DFT results

DFT (PBE) gives TaNbC (#164) (-1.5% (11-20) biaxial strain) a cell volume per atom of 13.8 A^3/atom.
CHGNet 0.3.0 (machine-learned potential) predicts that GeSiO4 (Pc) (-1.5% biaxial strain in the (001) plane) has a cell volume per atom of 15.2 A^3/atom.
PET-MAD-S 1.6 (machine-learned potential) gives BaZrSb$_6$ (#12) (+2.4% (001) biaxial strain) a cell volume per atom of 32.8 A^3/atom.
When BaPbO3 (Imma) is measured, the volume is 15.44 Å³/atom (diffraction). vdW-DF predicts that orthorhombic barium plumbate (starting from the C2/m structure) has a cell volume per atom of 17.5 A^3/atom.
r2SCAN meta-GGA gives ZrTa$_2$Si$_6$ (#21) a cell volume per atom of 15.1 A^3/atom.
DFT (PBE) predicts that CoV$_2$ (#225) has a cell volume per atom of 14.3 A^3/atom.
DFT (PBEsol) predicts that Ge3Sn (P-3m1) (+0.8% biaxial strain in the (0001) plane) has a cell volume per atom of 26.0 A^3/atom.
PBE+D3(BJ) gives InGa3Te2Se2 (P3m1) (-4.5% biaxial strain in the (0001) plane) a cell volume per atom of 26.5 A^3/atom.
MACE-MPA-0 (machine-learned potential) predicts that CoMnV$_2$O$_7$ (#5) (+1.5% [010] uniaxial strain) has a cell volume per atom of 13.1 A^3/atom.
In the lab, unstrained NaAu2 (Fd-3m) shows a volume of 20.16 Å³/atom (diffraction). PET-MAD-S 1.6 (machine-learned potential) predicts that C15 NaAu$_2$ (-1.5% (001) biaxial strain) has a cell volume per atom of 20.1 A^3/atom.
PET-OMAD-S (machine-learned potential) gives HfNbSi2O8 (P2) (-1.2% uniaxial strain along [100]) a cell volume per atom of 10.7 A^3/atom.
PET-OMAD-S (machine-learned potential) gives Nb2TiRe (P2/m) (+2.4% biaxial strain in the (001) plane) a cell volume per atom of 16.6 A^3/atom.